Calculated properties

Calculations on tetragonal La₂BeN₂ (I4/mmm) with r2SCAN+rVV10 yield an average volume per atom of 16.3 Å³/atom. Calculations on tetragonal La₂Mg (I4/mmm) with r²SCAN yield an average volume per atom of 33.9 Å³/atom. With r²SCAN, we obtain for Li2Si(CN2)3 (P63/mcm) an average volume per atom of 9.7 Å³/atom. Calculations on rhombohedral ordered GeTe₀.₅Se₀.₅ (R3m) with r2SCAN+rVV10 yield an average volume per atom of 25.1 Å³/atom. Calculations on RuOsBeO (P3m1) with r²SCAN yield an average volume per atom of 10.4 Å³/atom. Calculations on orthorhombic Be₃AsP (I2₁2₁2₁) with r2SCAN+rVV10 yield an average volume per atom of 13.8 Å³/atom. With r²SCAN, we obtain for tetragonal GdCo₂B₂C (I4/mmm) an average volume per atom of 10.9 Å³/atom. With r2SCAN+rVV10, we obtain for trigonal Na₂HfCl₆ (P-31m) an average volume per atom of 24.5 Å³/atom. Calculations on VSe2 (P-3m1) with PBEsol yield an average volume per atom of 19.1 Å³/atom. With r²SCAN, we obtain for Sc4S5 (I4/m) an average volume per atom of 19.3 Å³/atom. Calculations on tetragonal Li₂MgZnSb₂ (I-42d) with optB86b-vdW yield an average volume per atom of 22.9 Å³/atom. Calculations on orthorhombic Ba₃PtN (Cmcm) with r²SCAN yield an average volume per atom of 29.7 Å³/atom. With r²SCAN, we obtain for trigonal Ta₂N (P-3m1) an average volume per atom of 13.3 Å³/atom. Calculations on cubic LiMgGe (F-43m) with r²SCAN yield an average volume per atom of 20.6 Å³/atom. With rev-vdW-DF2, we obtain for HfTe (P-6m2) an average volume per atom of 23.2 Å³/atom. With r²SCAN, we obtain for tetragonal LiGaAl (I4₁/amd) an average volume per atom of 15.6 Å³/atom. With r2SCAN+rVV10, we obtain for monoclinic ordered Hg₀.₂₅Zn₀.₇₅O (C2) an average volume per atom of 12.8 Å³/atom. With r²SCAN, we obtain for Zn2Si2O3(PO4)2 (P1) an average volume per atom of 12.8 Å³/atom. With r2SCAN+rVV10, we obtain for CuCl3 (P-1) an average volume per atom of 23.1 Å³/atom. With r²SCAN, we obtain for ThHg2 (P6/mmm) an average volume per atom of 25.1 Å³/atom. Experiment gives ThHg2 (P63/mmc) a volume of 25.12 Å³/atom (diffraction). Calculations on hexagonal Mg₅CuHg₃ (P6₃/mcm) with r²SCAN yield an average volume per atom of 19.6 Å³/atom. Calculations on tetragonal ScAu₂ (I4/mmm) with r²SCAN yield an average volume per atom of 18.3 Å³/atom. With rev-vdW-DF2, we obtain for cubic K₄H₃Cl (Pm-3m) an average volume per atom of 26.0 Å³/atom. With r²SCAN, we obtain for orthorhombic La₃Ge (Cmcm) an average volume per atom of 32.8 Å³/atom. Calculations on Ta2RuB2 (P4/mbm) with r²SCAN yield an average volume per atom of 11.8 Å³/atom. With PBE, we obtain for hexagonal Pd₅Bi₃ (P6₃/mcm) an average volume per atom of 20.8 Å³/atom. Calculations on monoclinic BiSbO₂I₂ (Cm) with r2SCAN+rVV10 yield an average volume per atom of 24.6 Å³/atom. With r²SCAN, we obtain for RbB6 (Pm-3m) an average volume per atom of 11.1 Å³/atom. With r²SCAN, we obtain for Fe3InN (Pm-3m) an average volume per atom of 12.1 Å³/atom. Calculations on tetragonal BaZrN₂ (P4/nmm) with r2SCAN+rVV10 yield an average volume per atom of 18.1 Å³/atom. With PBE, we obtain for C14 ZrAl₂ an average volume per atom of 17.7 Å³/atom. Calculations on rhombohedral Bi₃Te₄I (R3m) with HSE06+D3 yield an average volume per atom of 33.7 Å³/atom.